According to DFT-r2SCAN, Ni2AgCu2Al5 (C2/m) (-2.4% biaxial strain in the (010) plane) has a lattice constant a of 11.81 Å, a lattice constant b of 4.098 Å, a lattice constant c of 6.650 Å, a density of 5.999 g/cm³, a mean distance to the nearest neighbour of 2.406 Å and a shortest distance from Ni to its first shell of neighbours of 2.333 Å.

In experiments on HfPdSi (Pnma), a = 6.57, b = 3.874, c = 7.565 Å (diffraction, on the paper's own axes). At the DFT-r2SCAN level, orthorhombic HfPdSi (Pnma) shows a lattice constant a of 6.563 Å, a lattice constant b of 3.870 Å, a lattice constant c of 7.554 Å, a density of 10.84 g/cm³, a mean distance to the nearest neighbour of 2.561 Å and a shortest distance from Pd to its first shell of neighbours of 2.479 Å.

Experimentally, unstrained LaMnGe (P4/nmm) has a = 4.254 Å. At the DFT-PBEsol level, tetragonal LaMnGe (P4/nmm) (+1% axial strain in the [001] direction) shows a lattice constant a of 4.051 Å, a lattice constant c of 7.488 Å, a density of 7.201 g/cm³, a mean distance to the nearest neighbour of 2.658 Å, a shortest distance from Mn to its first shell of neighbours of 2.467 Å and a longest distance from Mn to its first shell of neighbours of 2.467 Å.

At the DFT-r2SCAN level, tetragonal CaScAl6 (P4/mmm) (-3% (001) biaxial strain) shows a lattice constant a of 4.058 Å, a lattice constant c of 8.444 Å, a density of 2.949 g/cm³, a mean distance to the nearest neighbour of 2.869 Å, a shortest distance from Sc to its first shell of neighbours of 2.869 Å and a longest distance from Sc to its first shell of neighbours of 2.883 Å.

According to DFT-r2SCAN, monoclinic ScVTa2O8 (P2) (-3% (001) biaxial strain) has a lattice constant a of 4.582 Å, a lattice constant b of 5.492 Å, a lattice constant c of 5.231 Å, a density of 7.390 g/cm³, a mean distance to the nearest neighbour of 1.938 Å and a shortest distance from O to its first shell of neighbours of 1.874 Å.

At the DFT-PBEsol level, Mn7Pd9 (I4/mmm) (-1.2% biaxial strain in the (110) plane) (remark: not the ground state) shows a lattice constant a of 8.148 Å, a lattice constant c of 6.858 Å, a density of 9.795 g/cm³, a mean distance to the nearest neighbour of 2.604 Å, a shortest distance from Pd to its first shell of neighbours of 2.577 Å and a longest distance from Pd to its first shell of neighbours of 3.200 Å.

At the DFT-r2SCAN level, Sc3RuIr2Ga3 (P-62m) shows a lattice constant a of 7.327 Å, a lattice constant c of 3.204 Å, a density of 9.248 g/cm³ and a mean distance to the nearest neighbour of 2.669 Å.

At the DFT-r2SCAN level, PbGe2Si5 (Pmm2) (-1.2% uniaxial strain along [001]) shows a lattice constant a of 4.011 Å, a lattice constant b of 4.015 Å, a lattice constant c of 11.26 Å, a density of 4.514 g/cm³, a mean distance to the nearest neighbour of 2.424 Å and a shortest distance from Pb to its first shell of neighbours of 2.594 Å.